Simulation summary

[GGA-PBEsol] ordered In0.2Al0.8Sb in I-4m2, -1.6% (001) biaxial strain: lowest optical phonon frequency at Γ (imaginary shown as negative) = 37.50 cm-1
[r²SCAN] Cd4HgSSe4 in R3m (remark: without LO-TO splitting): ω_max(Γ) = 272 cm-1
[GGA-PBEsol] CaZnSn in P63/mmc: cell volume per atom = 23.7 Å³/atom; vs lab value: CaZnSn (P63mc): volume 23.86 Å³/atom (diffraction)
[HSE] ordered Ge0.625Si0.375 in R3m, uniaxially strained by +1.2% along [11-20]: lowest optical phonon frequency at Γ (imaginary shown as negative) = 62.91 cm-1
[PET-MAD-S 1.6 (machine-learned potential)] MgSiF6 in Fm-3m: bulk modulus = 92 GPa
[PBEsol+DMFT] CaNi4O8 in R-3m, -0.5% uniaxial strain along [0001]: calculated band-gap energy = 0.72 eV
[r²SCAN] ordered InAs0.8Sb0.2 in I-4m2, uniaxially strained by +2.4% along [001] (remark: without LO-TO splitting): ω_max(Γ) = 222 cm-1
[GGA-PBEsol] NbTi3C4 in Cmmm: ΔE_f = -0.88 eV/atom
[MS2] NaAuI2 in P63/mmc (remark: doubtful: it includes the strain energy of another functional's geometry): ΔE_f = -0.66 eV/atom
[r²SCAN] Hf2RhNiCu2Al2 in P-4m2: calculated band-gap energy = 0.00 eV
[r²SCAN] wolframite-type ScNbO4 in P2/c, +1% biaxial strain in the (001) plane: cell volume per atom = 11.8 Å³/atom
[r²SCAN] NaLiZnS2 in P3m1: cell volume per atom = 18.2 Å³/atom
[LDA] NbPt in Pmma: ΔE_f = -0.69 eV/atom
[mBEEF] InBiS2 in R-3m: cell volume per atom = 26.7 Å³/atom
[HSE06+D3] Sc4SeS3Cl4 in Fmm2: cell volume per atom = 24.1 Å³/atom
[PET-OMat-S (machine-learned potential)] Co3IrGeSi3 in R3: bulk modulus = 201 GPa
[vdW-DF-cx] CaHfO3 (calcium hafnate) in R-3: cell volume per atom = 13.4 Å³/atom
[r²SCAN+D3(BJ)] Zr3S4Se2 in P3m1: calculated density = 4.367 g/cm³, average nearest-neighbor distance = 2.590 Å, a-axis lattice constant = 3.708 Å, length of lattice vector c = 17.87 Å, mean distance between the zirconium site and the 6 closest atoms = 2.605 Å
[LDA] CsAgBr2 in R-3m: bulk modulus = 39 GPa
[PET-OMat-S+D3(BJ) (machine-learned potential)] CH3Cl in Cmc21, external pressure of 6 GPa: lowest optical phonon frequency at Γ (imaginary shown as negative) = 115.1 cm-1
[LDA] Ti2Pt in I4/mmm: product of resistivity and electron mean free path in the ab plane = 9.307 10⁻¹⁶ Ω m², ρ × λ parallel to the c axis = 13.90 10⁻¹⁶ Ω m²
[PET-OMat-S (machine-learned potential)] Sc2SbTe in R-3m, at the lattice parameters of Sc2SbSe: lowest optical phonon frequency at Γ (imaginary shown as negative) = 136.4 cm-1
[r²SCAN] Ba2Br5 in Ibam: density of electronic states g(E) within roughly 0.4 eV on either side of the Fermi level = 0.212 states/eV per atom
[r²SCAN] TaNb2W2Mo in Cmmm: cell volume per atom = 16.7 Å³/atom
[r²SCAN] NbNi2 in Immm (remark: without LO-TO splitting): ω_max(Γ) = 239 cm-1
[MACE-MPA-0+D3(BJ) (machine-learned potential)] CdAlPS in R3m: bulk modulus = 79 GPa
[rVV10] HfZr2Se3Te3 in P3m1, external pressure of 3 GPa (remark: without LO-TO splitting): ω_max(Γ) = 239 cm-1
[HSE06+D3] Al2SeSCl2 in P-1: cell volume per atom = 26.5 Å³/atom
[r²SCAN] Ti2Cr in Cmcm, -1% (001) biaxial strain: cell volume per atom = 14.9 Å³/atom
[r²SCAN] Sr2NF in R-3m: calculated band-gap energy = 1.94 eV
[HSE] RbCuAg2TeSe in Cm: average distance from Cu to its 6 nearest neighbors = 2.711 Å, average distance from Ag to its 6 nearest neighbors = 2.830 Å
[HISS] AgTlInAlF6 in F-43m (remark: doubtful: the cell and its end members may not have kept one structure): excess enthalpy over a mechanical mixture of Fm-3m AgTl2AlF6 and Fm-3m AgIn2AlF6 = -0.053 meV/atom